Relaxed structures from a DFT study of Rh on Si's site in HfSiO4 (I41/amd)

They can include metastable forms and reference structures, such as a clean host or a free molecule. Learned potentials proposed many of the starting structures, and made any amorphous part.

A periodic cell (Hf16O64RhSi15, charge -5), relaxed in DD-RSH-CAM:
96
Lattice="6.5812 -6.5812 5.9708 6.5812 6.5812 5.9708 -6.5812 -6.5812 5.9708" pbc="T T T"
O 1.184 -1.735 2.602
O -1.54 -2.514 3.34
Si -0.17 -1.659 3.581
Hf 3.212 1.676 3.736
O 3.307 -2.809 4.098
O 3.312 -0.423 4.102
O 0.257 -2.818 4.833
O -0.072 -0.486 4.751
Hf 0.054 -4.863 5.184
Si 3.322 -1.615 5.176
O -4.421 -4.992 5.542
O 4.453 -4.821 5.473
O 2.119 -4.933 5.621
O -2.048 -4.848 5.62
O 4.534 1.673 5.625
O 2.131 1.667 5.712
O 4.533 -1.613 6.234
O 2.151 -1.566 6.274
Hf 6.622 -1.739 6.634
Hf 0.042 -1.616 6.587
Hf 6.652 5.221 6.589
Si -3.288 -4.916 6.676
Si 3.372 -4.911 6.678
Si 3.352 1.678 6.719
O 6.705 -3.67 6.896
O 0.016 -6.087 7.079
O 0.03 -3.689 7.112
O 6.622 0.443 7.092
O 6.56 2.858 7.087
Rh 6.312 -5.546 7.612
O -3.245 -6.123 7.741
O 3.267 -6.109 7.748
O -3.309 -3.696 7.727
O 3.335 -3.674 7.717
O 3.388 0.46 7.77
O 3.34 2.883 7.784
Hf -3.328 -8.186 8.176
Hf 3.563 -8.182 8.247
Si 0.028 -4.9 8.18
Hf 3.342 -1.612 8.164
Si 6.598 1.654 8.155
O 5.635 -7.279 8.267
O 1.247 -8.117 8.523
O -1.178 -1.624 8.547
O 1.257 -1.623 8.55
O -1.194 -8.149 8.559
O 5.415 -1.64 8.585
O 7.838 -1.629 8.617
O -1.18 -4.896 9.236
O 1.236 -4.885 9.238
O 7.82 1.676 9.231
O 5.431 1.528 9.269
O 7.908 -4.904 9.445
O 5.299 -4.795 9.42
Si 0.047 -8.13 9.597
Si 0.04 -1.629 9.602
Hf 3.397 -4.905 9.699
Si 6.618 -1.623 9.662
Hf 3.331 1.736 9.671
Hf 9.902 1.682 9.655
O 3.356 -7.02 10.106
O 3.296 -2.799 10.08
O 9.939 -2.813 10.065
O 3.354 -0.401 10.068
O 9.931 -0.415 10.083
O 2.889 -9.445 10.194
O 0.011 -9.342 10.634
O 0.044 -0.395 10.633
O 0.044 -6.944 10.69
O 0.048 -2.816 10.677
O 6.631 -0.405 10.728
O 6.604 -2.789 10.761
Hf 6.609 -4.928 10.977
Si 3.349 -1.594 11.144
Hf 0.032 -11.453 11.175
Si 3.264 -8.238 11.162
Hf 0.017 -4.881 11.163
Si 9.911 -1.626 11.154
O 2.09 -4.902 11.6
O 4.495 -4.915 11.66
O 4.495 -8.291 12.209
O 11.121 -1.665 12.212
O 2.146 -1.58 12.213
O 4.539 -1.614 12.218
O 8.691 -1.633 12.171
O 2.114 -8.093 12.282
Hf 6.653 -1.624 12.643
Si 3.284 -4.909 12.678
O 6.606 -6.14 13.031
O 6.614 -3.678 13.07
O 3.288 -6.118 13.745
O 3.277 -3.689 13.732
Hf 3.316 -8.214 14.137
Si 6.619 -4.921 14.088
O 7.85 -4.956 15.129
O 5.382 -4.916 15.128

A periodic cell (Hf16O64RhSi15, charge -4, atomic moments summing to 1 μB), relaxed in r2SCAN:
96
Lattice="6.5812 -6.5812 5.9708 6.5812 6.5812 5.9708 -6.5812 -6.5812 5.9708" pbc="T T T"
O 1.181 -1.761 2.635
O -1.59 -2.545 3.337
Si -0.197 -1.693 3.617
Hf 3.166 1.652 3.717
O 3.312 -2.855 4.145
O 3.296 -0.434 4.112
O -0.118 -0.497 4.783
O 0.228 -2.849 4.856
Hf 0.025 -4.884 5.205
Si 3.3 -1.628 5.206
O -4.454 -5.018 5.561
O 2.092 -4.942 5.624
O 4.497 -4.908 5.593
O -2.057 -4.835 5.627
O 4.502 1.674 5.63
O 2.07 1.665 5.657
O 2.107 -1.57 6.3
O 4.519 -1.616 6.273
Hf 0.012 -1.627 6.623
Hf 6.646 5.087 6.635
Si -3.3 -4.929 6.69
Si 3.309 -4.908 6.712
Hf 6.596 -1.722 6.67
Si 3.29 1.676 6.708
O 6.689 -3.67 6.92
O -0.011 -6.106 7.091
O 0.012 -3.684 7.137
O 6.594 0.444 7.095
O 6.538 2.889 7.114
Rh 6.304 -5.529 7.669
O 3.272 -3.662 7.748
O -3.257 -6.154 7.751
O 3.269 -6.114 7.789
O -3.353 -3.706 7.757
O 3.332 0.453 7.774
O 3.263 2.886 7.789
Hf -3.333 -8.209 8.204
Si -0.011 -4.911 8.203
Hf 3.307 -1.608 8.192
Si 6.585 1.652 8.177
Hf 3.491 -8.193 8.263
O 5.632 -7.297 8.28
O 1.242 -8.109 8.545
O -1.222 -8.162 8.574
O 5.378 -1.653 8.606
O -1.218 -1.62 8.59
O 1.235 -1.598 8.59
O 7.819 -1.627 8.623
O 7.83 -5.056 9.345
O -1.241 -4.911 9.257
O 1.204 -4.906 9.275
O 5.402 1.503 9.287
O 7.819 1.667 9.253
O 5.255 -4.76 9.44
Si 0.027 -8.136 9.619
Hf 3.347 -4.905 9.737
Si 0.011 -1.612 9.653
Si 6.596 -1.64 9.684
Hf 3.321 1.74 9.677
Hf 9.893 1.654 9.696
O 3.338 -7.016 10.122
O 3.255 -2.811 10.098
O 9.879 -2.846 10.081
O 3.337 -0.385 10.087
O 9.916 -0.422 10.112
O 2.831 -9.463 10.211
O -0.011 -9.364 10.658
O 0.009 -6.948 10.725
O 0.023 -2.833 10.72
O 0.013 -0.393 10.736
O 6.624 -2.829 10.778
O 6.61 -0.413 10.758
Hf 6.562 -4.957 10.988
Hf 0.059 -11.422 11.165
Si 3.238 -8.247 11.183
Hf -0.022 -4.901 11.176
Si 3.331 -1.596 11.165
Si 9.893 -1.65 11.182
O 2.053 -4.904 11.626
O 4.489 -4.934 11.681
O 4.479 -8.318 12.24
O 11.119 -1.693 12.247
O 4.538 -1.635 12.237
O 8.675 -1.628 12.226
O 2.078 -8.084 12.308
O 2.121 -1.595 12.251
Si 3.264 -4.922 12.706
Hf 6.633 -1.635 12.66
O 6.576 -6.154 13.049
O 6.595 -3.672 13.1
O 3.275 -6.138 13.785
O 3.271 -3.695 13.77
Si 6.593 -4.929 14.115
Hf 3.288 -8.224 14.16
O 7.827 -4.972 15.176
O 5.36 -4.925 15.189
